Computed values

DFT-r2SCAN predicts that K4Ca2Co9Ni4Sb (space group I4/mcm) (remark: the magnetic order is undecided) has a maximum local moment m_max of 1.99 μB, a volume magnetization μ_0M of 0.52 T, a spin polarization ratio at the Fermi energy (absolute value) of 68 % and an energetic preference for ferromagnetism over the lowest-lying alternative ordering of 0.0 meV per magnetic atom.
r2SCAN+U+rVV10 gives triclinic Mn₆Ge₁₁O₂₈ (space group #2) (remark: the magnetic order is undecided) a maximum local moment m_max of 4.18 μB and a volume magnetization μ_0M of 0.00 T.
DFT-r2SCAN predicts that monoclinic Mn₄BeB₃ (space group #6) has a maximum local moment m_max of 2.36 μB, a volume magnetization μ_0M of 1.48 T, a spin polarization ratio at the Fermi energy (absolute value) of 26 % and an energetic preference for ferromagnetism over the lowest-lying alternative ordering of 46 meV per magnetic atom.
DFT-r2SCAN predicts that tetragonal NiVReO₆ (space group #102) has a maximum local moment m_max of 1.55 μB, a volume magnetization μ_0M of 0.00 T and a spin polarization ratio at the Fermi energy (absolute value) of 100 %.
DFT-r2SCAN predicts that rhombohedral Mn₃Mo₂F₁₂ (space group #148) has a maximum local moment m_max of 4.22 μB, a volume magnetization μ_0M of 0.46 T and an energetic preference for ferromagnetism over the lowest-lying alternative ordering of -28 meV per magnetic atom.
DFT-r2SCAN gives orthorhombic MnIrAs (space group #62) a maximum local moment m_max of 3.97 μB, a volume magnetization μ_0M of 1.01 T, a spin polarization ratio at the Fermi energy (absolute value) of 4 % and an energetic preference for ferromagnetism over the lowest-lying alternative ordering of 47.5 meV per magnetic atom.
HSE06+D3 gives hexagonal W₂Br₃Cl₃ (space group #189) a maximum local moment m_max of 1.41 μB, a volume magnetization μ_0M of 0.00 T and an energetic preference for ferromagnetism over the lowest-lying alternative ordering of -84 meV per magnetic atom.
r2SCAN+U predicts that NiMnF4 (space group I4/mcm) has a maximum local moment m_max of 4.40 μB, a volume magnetization μ_0M of 0.52 T and an energetic preference for ferromagnetism over the lowest-lying alternative ordering of -12 meV per magnetic atom.
Experimentally, CrI2 (Cmc21) has an ordered moment of 2.95 μB (for Cr, 8 K, time-of-flight neutron powder diffraction). r2SCAN+rVV10 gives orthorhombic CrI₂ (chromium(II) iodide) (space group #60) a maximum local moment m_max of 3.78 μB, a volume magnetization μ_0M of 0.50 T and a spin polarization ratio at the Fermi energy (absolute value) of 100 %.
r2SCAN+rVV10 gives monoclinic Cu₂MnTe₂ (space group #15) a maximum local moment m_max of 4.20 μB, a volume magnetization μ_0M of 0.00 T and an energetic preference for ferromagnetism over the lowest-lying alternative ordering of -295 meV per magnetic atom.
r2SCAN+U gives monoclinic Sr₂FeNpO₆ (space group #14) a maximum local moment m_max of 3.38 μB, a volume magnetization μ_0M of 0.42 T and an energetic preference for ferromagnetism over the lowest-lying alternative ordering of 13 meV per magnetic atom.
DFT-r2SCAN gives CuBF5 (space group P21) a maximum local moment m_max of 0.73 μB, a volume magnetization μ_0M of 0.00 T and an energetic preference for ferromagnetism over the lowest-lying alternative ordering of -33.5 meV per magnetic atom.